Computed values

Q: What does r2SCAN+D4 give for hcp Zn?
A: The bulk modulus is 86 GPa.
When Zn (P63/mmc) is measured, the bulk modulus is 72 GPa (hcp).

Task: estimate the r2SCAN+U result for clinopyroxene CrLiGe2O6 in P2_1/c, monoclinic.
Answer: net moment 0.30 μB/atom

Q: What does BEEF-vdW give for orthorhombic Fe3Al2Si4 (iron aluminum silicide) in Cmcm, orthorhombic?
A: The energy of formation is -0.37 eV/atom.

Task: estimate the r2SCANh result for hübnerite (WMnO4) (remark: in its own antiferromagnetic order).
Answer: net moment 0.00 μB/atom

Q: What does revPBE+D3 give for Ca(OH)2 in P-3m1?
A: The energy of formation is -1.90 eV/atom.
As measured, it has a formation enthalpy of -234.8 kcal/mol (298 K).

Task: estimate the rev-vdW-DF2 result for forsterite (Mg2SiO4) in Pnma, orthorhombic.
Answer: lattice constant a 10.239 Å, lattice constant b 6.006 Å and lattice constant c 4.783 Å
When it is measured, a = 10.201, b = 5.984, c = 4.755 Å (diffraction, on the paper's own axes).

Task: estimate the DFT-HSE06 result for cubic EuB6 (europium boride) in Pm-3m, cubic.
Answer: volume 10.3 Å³/atom
In experiments on it, the volume is 10.51 Å³/atom (diffraction).

Q: What does SCAN give for monoclinic SnCs2P2Se6 in P2_1/c, monoclinic?
A: The calculated least direct gap is 2.28 eV.
In the lab, it shows a band gap of 2.06 eV (monoclinic).

Task: estimate the PET-OMat (a learned potential that was trained on PBE), at its own relaxed structure and not DFT's result for cubic intermetallic YCu in Pm-3m, cubic.
Answer: volume 20.9 Å³/atom

Q: What does AM05 give for cubic NiO (nickel oxide) in Fm-3m, cubic?
A: The calculated least direct gap is 0.75 eV.
In the lab, NiO (R-3m) shows a band gap of 4.0 eV (powder, O K-edge x-ray emission and absorption).

Task: estimate the DFT (LDA) result for trigonal Cs2HfF6 (cesium hafnium fluoride) in P-3m1, trigonal.
Answer: lattice constant a 6.185 Å and lattice constant c 4.792 Å
In experiments on it, a = 6.39, c = 5 Å (hexagonal, powder, X-ray diffraction card).

Q: What does optB88-vdW give for KInSe2 in C2/c?
A: The energy of formation is -0.94 eV/atom.

Task: estimate the DFT (LDA) result for monoclinic CaB4O7 in P2_1/c, monoclinic.
Answer: lattice constant a 7.686 Å, lattice constant b 9.770 Å, lattice constant c 14.222 Å and cell angle β 121.72 degrees

Q: What does DFT-r2SCAN give for orthorhombic KYTe2O6 in Pnma, orthorhombic?
A: The volume is 17.6 Å³/atom.
When it is measured, the volume is 17.39 Å³/atom (298 K, diffraction).

Task: estimate the HSE06+D3 result for CaCu5-type Ni5La in P6/mmm, hexagonal.
Answer: net moment 0.26 μB/atom

Q: What does r2SCANh give for rhodochrosite (MnCO3)?
A: The lattice constant a is 4.762 Å and the lattice constant c is 15.564 Å.
As measured, MnCO3 (R-3c) has a = 4.777, c = 15.664 Å (calcite type (rhodochrosite), 299 K, X-ray diffraction).

Task: estimate the revPBE result for CoP3 skutterudite.
Answer: lattice constant a 7.757 Å
Measurements on it find a = 7.707 Å.

Task: estimate the vdW-DF-cx result for alpha-CoI2.
Answer: volume 26.0 Å³/atom

Q: What does OFR2 give for stephanite (Ag5SbS4)?
A: The volume is 20.5 Å³/atom.
When Ag5SbS4 (Cmc21) is measured, the volume is 20.87 Å³/atom (diffraction).

Task: estimate the B3LYP result for monoclinic LiYbW2O8 (lithium ytterbium tungsten oxide) in P2/c, monoclinic (remark: of the electrons alone, at long wavelengths).
Answer: refractive index 1.97 and birefringence 0.0917

Q: What does DFT (LDA) give for D022 VNi3 in I4/mmm?
A: The net moment is 0.00 μB/atom.

Task: estimate the LC-ωPBE result for orthorhombic CsTmZnTe3 (cesium thulium zinc telluride) in Cmcm, orthorhombic (using the r2SCAN-rVV10 relaxed structure) (remark: 4f levels left out).
Answer: calculated least direct gap 6.41 eV

Q: What does BEEF-vdW give for L10 PtFe in P4/mmm, tetragonal?
A: The net moment is 1.69 μB/atom.
When PtFe (P4/mmm) is measured, the net moment is 1.7 μB/atom.

Q: What does DFT-r2SCAN give for Hf3Si2 in P4/mbm?
A: The volume is 17.9 Å³/atom.

Q: What does DFT-r2SCAN give for wolframite-type WMgO4 (using the r2SCAN-rVV10 relaxed structure) (remark: of the electrons alone, at long wavelengths)?
A: The refractive index is 2.03 and the birefringence is 0.212.
Experiment gives WMgO4 (P2/c) a refractive index of 2.167 (at 1064 nm, greatest principal value, prisms).

Task: estimate the AM05 result for calcite-type ZnCO3.
Answer: bulk modulus 124 GPa
In experiments on it, the bulk modulus is 124 GPa.

Task: estimate the rev-vdW-DF2 result for crednerite MnCuO2.
Answer: isotropic shear modulus 40.9 GPa, isotropic Young's modulus 110 GPa, isotropic Poisson's ratio 0.342, elastic constant C11 110 GPa, elastic constant C12 53.7 GPa and elastic constant C13 84.4 GPa

Task: estimate the r2SCANh result for Cu2MnAl Heusler alloy in Fm-3m.
Answer: energy of formation -0.23 eV/atom

Q: What does revPBE+D3 give for CsH2PO4 in P21/m?
A: The longitudinal speed of sound is 3.20 km/s, the transverse speed of sound is 1.67 km/s and the Debye temperature is 213 K.

Task: estimate the PBEsol, harmonic, on the crystal relaxed again in that result for tetragonal BiOI in P4/nmm (remark: without LO-TO splitting).
Answer: top optical phonon 437 cm-1

Task: estimate the r2SCAN+D4 result for Y2C electride in R-3m.
Answer: energy of formation -0.42 eV/atom

Task: estimate the r2SCAN+D3 result for tetragonal Tl4PbTe3 (thallium lead telluride) in I4/mcm, tetragonal.
Answer: lattice constant a 8.881 Å and lattice constant c 13.173 Å
In the lab, it shows a = 8.841 Å (tetragonal).